| compound | space group | functional | result | experiment |
|---|---|---|---|---|
| cubic trilithium antimonide | - | DFT-HSE06 | magnetic moment 0.00 μB per atom | - |
| monoclinic Ca₂SbSeI₅ | C2/m | r2SCAN+rVV10 | density 4.42 g/cm³; energy above competing phases 21 meV/atom; cohesive energy 3.24 eV/atom | - |
| orthorhombic CaIr₃Si₂ | Imma | DFT-r2SCAN | magnetic moment 0.00 μB per atom | - |
| cubic ZrB₆ | Pm-3m | DFT-r2SCAN | largest atomic moment 0.89 μB; magnetisation 0.00 T; lead of parallel spins over the best other order -104 meV per magnetic atom | - |
| rhombohedral barium fluosilicate (BaSiF₆) | R-3m | DFT-HSE06 | volume 13.3 Å³ per atom | volume 13.08 Å³/atom (diffraction) |
| hexagonal MoOs₃ | P6₃/mmc | DFT-r2SCAN | volume 14.4 Å³ per atom | - |
| orthorhombic lithium tetrahydridoborate (LiBH₄) | Pmn2₁ | DFT-r2SCAN | magnetic moment 0.00 μB per atom | - |
| monoclinic La₃Bi₅O₈Te₄ | Cm | r2SCAN+D4 | density 8.37 g/cm³; energy above competing phases 32 meV/atom | - |
| Nb5SiB3 | I4/mcm | DFT-PBE | density 7.15 g/cm³; energy above competing phases 353 meV/atom; cohesive energy 6.87 eV/atom; states at Fermi level 0.62 per eV per atom | - |
| NaCo2O4 | C2/m | r2SCAN+U | density 4.52 g/cm³; energy above competing phases 9 meV/atom | - |
| hexagonal SmZn₅ | P6/mmm | r2SCAN+rVV10 | density 7.90 g/cm³; energy above competing phases -10 meV/atom; states at Fermi level 0.31 per eV per atom | - |
| orthorhombic KVOF₃ | Cmc2₁ | DFT-r2SCAN | density 3.08 g/cm³; energy above competing phases 20 meV/atom; cohesive energy 4.90 eV/atom | - |